{"compound": "V3AuN", "space_group": "Pm-3m, no. 221", "method": "DFT-r2SCAN", "plasma frequency [eV]": 2.97, "rms Fermi velocity [×10⁵ m/s]": 2.42, "resistivity times mean free path [×10⁻¹⁶ Ω m²]": 14.2}
{"compound": "Mg3(PO4)2", "space_group": "P-1", "method": "DFT-r2SCAN", "energy of formation [eV/atom]": -2.8, "lab value": "Mg3(PO4)2 (P21/c): formation enthalpy = -3745.1 kJ/mol (single crystal, 298 K)"}
{"compound": "Ti2VS6", "space_group": "P-1, no. 2", "method": "DFT-HSE06", "calculated band gap [eV]": 0.5}
{"compound": "Sr3MnN4", "space_group": "P1", "method": "DFT-r2SCAN", "nearest neighbours (Mn–N) [Å]": 1.66, "nearest neighbours (Sr–N) [Å]": 2.44}
{"compound": "Y4Sb3Te", "space_group": "Pmmm", "method": "r2SCAN+rVV10", "shear modulus [GPa]": 41.7, "Young's modulus [GPa]": 104, "Poisson ratio": 0.24, "density [g/cm³]": 5.99, "hydrostatic bulk modulus [GPa]": 66.7, "universal anisotropy index": 1.2}
{"compound": "La2InSn8", "space_group": "P4/mmm, no. 123", "method": "DFT-r2SCAN", "plasma frequency [eV]": 4.81, "rms Fermi velocity [×10⁵ m/s]": 7.56, "resistivity times mean free path [×10⁻¹⁶ Ω m²]": 17.4, "lowest plasma frequency [eV]": 3.88, "highest plasma frequency [eV]": 5.21, "resistivity times mean free path along best axis [×10⁻¹⁶ Ω m²]": 15.5}
{"compound": "Cs2Cd3F8", "space_group": "C2/m, no. 12", "method": "DFT-r2SCAN", "mean electron mass [m_e]": 0.58}
{"compound": "Sr4CoHfO8", "space_group": "Cmmm, no. 65", "method": "r2SCAN+U shifted to the HSE06 gap", "onset of direct absorption at 1 per μm [eV]": 3.09, "calculated onset above band gap [eV]": 0.18, "onset of direct absorption at 10 per μm [eV]": 3.35, "direct absorption at 589 nm [per μm]": 0.00, "efficiency of an ideal solar cell 0.5 μm thick by direct absorption [%]": 3.8}
{"compound": "W2MoB", "space_group": "Cmcm", "method": "DFT-r2SCAN", "volume [Å³/atom]": 13}
{"compound": "C38H38O4", "space_group": "P-1", "method": "r2SCAN+rVV10", "energy above hull [meV/atom]": 144, "cohesive energy [eV/atom]": 5.05, "density [g/cm³]": 1.31}
{"compound": "BiTa7O19", "space_group": "P6322, no. 182", "method": "DFT-r2SCAN", "volume [Å³/atom]": 13, "lab value": "BiTa7O19 (P-6c2): volume = 12.43 Å³/atom (diffraction)"}
{"compound": "RbCaRhCl6", "space_group": "P312, no. 149", "method": "DFT-HSE06", "calculated least direct gap [eV]": 3.69, "calculated band gap with spin-orbit coupling [eV]": 3.61}